Calculated properties

| crystal | symmetry | case | method | remark | highest optical phonon frequency at Γ [cm⁻¹] | observed |
|---|---|---|---|---|---|---|
| quartz (silica) | P3221, #154 | - | PET-OMAD-S (machine-learned potential) | without LO-TO splitting | 1124 | highest zone-centre phonon 1157 cm⁻¹ (1.5 K, infrared reflectivity fit) |
| wurtzite InN | P63mc | at 6 GPa | PET-OMAD-S (machine-learned potential) | without LO-TO splitting | 591 | InN (F-43m): highest zone-centre phonon 457 cm⁻¹ (film, Raman scattering) |
| B1 sodium bromide | - | pressure: 4 GPa | GGA-PBEsol | without LO-TO splitting | 189 | NaBr (Fm-3m): highest zone-centre phonon 135 cm⁻¹ (film, far-infrared transmission) |
| SrGe2 | P-3m1 | - | PET-OMAD-S (machine-learned potential) | without LO-TO splitting | 222 | - |